Computed values

With LDA, we obtain for stannite Cu2CdSnTe4 (remark: doubtful: it includes the strain energy of another functional's geometry) a formation energy of -0.14 eV atom⁻¹. With GW (G0W0@r2SCAN), we obtain for SrCaMgTe3 in C2/c a calculated band gap of 3.02 eV. With PET-OMat-S (machine-learned potential), we obtain for Ga7P2As2Sb3 in R3m (on the lattice of In7P2As2Sb3) (remark: without LO-TO splitting) an ω_max(Γ) of 264 cm^-1. With HSE06, we obtain for α-BaZrP2O8 in C2/m a D_calc of 3.815 g/cm³, a mean NN distance of 1.679 Å, a unit-cell edge length a of 8.658 Å, a unit-cell edge length b of 5.320 Å, a c-axis lattice parameter of 7.919 Å and a β (conventional cell) of 92.74 °. Experiment gives BaZrP2O8 (C2/m) a = 8.563, b = 5.308, c = 7.896 Å (298 K, powder X-ray diffraction, on the paper's own axes). With r2SCAN, we obtain for BaMgSnSe4 in P4/nbm (on the lattice of BaMgTiSe4) (remark: without LO-TO splitting) an ω_max(Γ) of 337 cm^-1. With LDA, we obtain for SrAl2S4 in I422 (+0.8% biaxial strain in the (110) plane) an average volume per atom of 22.2 Å^3/atom. Calculations on LiK2BiBr6 in R3 with HISS yield a calculated band gap of 4.33 eV. Calculations on H4NBr phase III with rVV10 yield a calculated band gap of 3.98 eV. Calculations on CaYIr3Rh in R3m with r2SCAN yield a D_calc of 12.62 g/cm³, a mean NN distance of 2.805 Å, a unit-cell edge length a of 5.299 Å, a c-axis lattice parameter of 13.13 Å, a mean Ir–neighbor distance (6 nearest neighbors) of 2.656 Å and a mean Rh–neighbor distance (6 nearest neighbors) of 2.669 Å. With LDA, we obtain for NaLiS in P4/nmm a conduction-band effective mass of 0.31 m_e. Calculations on TiPd7 in Fm-3m (-1.5% biaxial strain in the (001) plane) with HSE06 yield an average volume per atom of 14.7 Å^3/atom. With SevenNet-l3i5+D3(BJ) (machine-learned potential), we obtain for ScFBrI in R3m a single-crystal elastic constant C44 of 3.46 GPa and a Poisson's ratio (Hill) of 0.396. With PBEsol, we obtain for In2GaAsSb2 in P3m1 (-1.5% biaxial strain in the (0001) plane) a calculated band gap of 0.00 eV. Calculations on CdPb3S2Se2 in Pmm2 with PBEsol yield a frequency of the lowest Γ-point optical mode (negative values denote imaginary frequencies) of 26.35 cm^-1. Calculations on YBaCuFeO5 in P4mm with HSE06 (remark: not the ground state) yield a net spin moment of 0.67 μB/atom. With Stillinger-Weber (force field), we obtain for ordered Cd0.6Hg0.4Se in R3m (on the lattice of Cd3Hg2S5) (remark: without LO-TO splitting) an ω_max(Γ) of 282 cm^-1. Calculations on In7NSb6 in R3m with HSE06 (remark: doubtful: it includes the strain energy of another functional's geometry) yield a formation energy of 0.01 eV atom⁻¹. With SevenNet-0 (machine-learned potential), we obtain for HfRhNiSn in F-43m (remark: without LO-TO splitting) an ω_max(Γ) of 147 cm^-1. Calculations on In4AlPAs4 in Imm2 (+3% uniaxial strain along [100], other dimensions held) with r2SCAN+D4 yield a ΔE vs. the undeformed cell of 8.230 meV per atom and a longitudinal stress in uniaxial tension (+) or compression (−) of 3.242 GPa. Calculations on Pt3Ag in Cmmm with HSE06 yield an average volume per atom of 15.5 Å^3/atom. Measurements on Pt3Ag (Pm-3m) find a volume of 14.83 Å³/atom (diffraction). Calculations on ScNbRuFe in F-43m with HSE06 yield a bulk modulus of 196 GPa. Calculations on BAl3AsSb3 in R3m with PET-OMAD-S (machine-learned potential) yield an average volume per atom of 24.6 Å^3/atom. With r2SCAN, we obtain for ordered HgS0.5Se0.5 in P3m1 a frequency of the lowest Γ-point optical mode (negative values denote imaginary frequencies) of 19.36 cm^-1. With PET-OMat-S (machine-learned potential), we obtain for PbHg2ZnTe4 in P-4m2 a frequency of the lowest Γ-point optical mode (negative values denote imaginary frequencies) of 10.35 cm^-1.